DFT results

DFT-PBE run on beta-strontium cyanamide finished: volume = 18 Å³ per atom [expt.: volume 17.12 Å³/atom (293 K, diffraction)]
DFT-PBE run on MgHfAgTl (F-43m, cubic) finished: volume = 21 Å³ per atom